Simulation summary

crystal & symmetry & case & method & remark & result & observed \\
\hline
monoclinic Al3B5As8 & Pm, no. 6 & at a pressure of 6 GPa & PBE+D3(BJ) & - & maximum first-shell bond length around arsenic 2.131 Å; volumetric change -6.686 % & - \\
trigonal Mo3TaS5Se3 & P3m1, no. 156 & - & rev-vdW-DF2 & doubtful & largest single-site spin moment (m_max) 0.088 μB & - \\
rhombohedral MoSTe & R3m, no. 160 & - & r2SCAN+rVV10 & - & compression modulus 51 GPa & - \\
orthorhombic Ni2IrSi6 & Immm, no. 71 & with the lattice vectors of CoNi2Si6 & optB86b-vdW & - & density of electronic states g(E) within roughly 0.2 eV on either side of the Fermi level 0.147 states/eV per atom & - \\
WSSe & - & freestanding sheet, isotropic in-plane strain of +1% & GFN1-xTB (tight binding) & - & theoretical energy band gap 1.93 eV & - \\
rhombohedral SiGe & R3m, no. 160 & - & PBE0 & - & theoretical energy band gap 1.68 eV & Si0.5Ge0.5 (alloy, amorphous): optical gap = 1.45 eV (film, hydrogenated a-Si,Ge:H, about 50 at.% Ge, glow discharge, Tauc plot) \\
tetragonal NbBiSr2O6 & P4/mmm, no. 123 & - & MACE-MPA-0 (machine-learned potential) & without LO-TO splitting & maximum zone-center phonon frequency (no LO-TO splitting) 681 cm⁻¹ & - \\
cubic InF3 & Pm-3m, no. 221 & with the lattice vectors of ScF3 & vdW-DF2 & - & softest optical mode frequency at q = 0 (negative if unstable) 22.80 cm⁻¹ & - \\
orthorhombic Al4P2BiSb & Pmm2, no. 25 & [010] axis strained by +2.4%, remaining dimensions unchanged & DFT (PBEsol) & - & energy relative to the unstrained structure 5.067 meV per atom; axial stress under uniaxial loading (tensile positive) 2.672 GPa & - \\
cubic Zr3N4 & I-43d, no. 220 & - & r2SCAN+D3(BJ)-ATM & - & volume 15.7 Å³ per atom & - \\
trigonal SiSe2 & P3_121, no. 152 & (0001) biaxial strain, ε = +1% & DFT (PBEsol) & - & volume 25.1 Å³ per atom & unstrained SiSe2 (Ibam): volume = 28.25 Å³/atom (diffraction) \\
hcp Lu & - & (0001) biaxial strain, ε = +2% & DFT (r2SCAN) & - & volume 30.1 Å³ per atom & unstrained Lu (P63/mmc): volume = 29.69 Å³/atom (diffraction) \\
InGa2Al3N6 & Cm & - & DFT (LDA) & doubtful: it includes the strain energy of another functional's geometry & E_form -1.07 eV atom⁻¹ & - \\
trigonal Ga2NP & P3m1, no. 156 & - & SCAN & doubtful: it includes the strain energy of another functional's geometry & E_form -0.25 eV atom⁻¹ & - \\
MnBi2S4 & - & sheet & revTPSS & - & ionisation energy 5.59 eV & - \\
hexagonal MnB2 & P6/mmm, no. 191 & - & DFT (PBEsol) & not the ground state & softest optical mode frequency at q = 0 (negative if unstable) 391.1 cm⁻¹ & - \\
rhombohedral In6GaP7 & R3m, no. 160 & (0001) biaxial strain, ε = -1.6% & DFT (PBEsol) & - & CBM effective mass 0.06 mₑ & - \\
Ga3Al2As3Bi2 & R3m & on the lattice of Ga3Al2Sb3Bi2 & DFT (PBEsol) & - & mean nearest-neighbour (NN) spacing 2.611 Å; ⟨dNN⟩ (As site, 4-fold coordination) 2.628 Å & - \\
rhombohedral SnZnO3 & R3m, no. 160 & under biaxial strain of +2.4% in the (0001) plane, other dimensions fixed & hybrid DFT (HSE06) & - & theoretical lowest direct band-gap energy E_dir 1.179 eV & unstrained SnZnO3 (R-3): optical gap = 3.7 eV (at an unstated temperature, by optical absorption) \\
monoclinic NbTaAs2O10 & Pm, no. 6 & - & DFT (PBEsol) & - & directionally averaged hole effective mass (harmonic mean) 1.875 mₑ & - \\
tetragonal PbCsBr2I & P4/mmm, no. 123 & (100) biaxial strain, ε = +0.8% & DFT (PBEsol) & - & softest optical mode frequency at q = 0 (negative if unstable) -30.82 cm⁻¹ & - \\
W2MoO9 & Cmmm & +1% biaxial strain in the (001) plane & DFT (PBEsol) & - & volume 15.3 Å³ per atom & - \\
B2 ZnTi & Pm-3m, no. 221 & (001) biaxial strain, ε = +0.8% & PET-MAD-S 1.6 (machine-learned potential) & without LO-TO splitting & maximum zone-center phonon frequency (no LO-TO splitting) 226 cm⁻¹ & - \\
hexagonal SnGe3 & P6_3mc, no. 186 & (0001) biaxial strain, ε = -1% & MACE-MPA-0 (machine-learned potential) & - & volume 26.0 Å³ per atom & - \\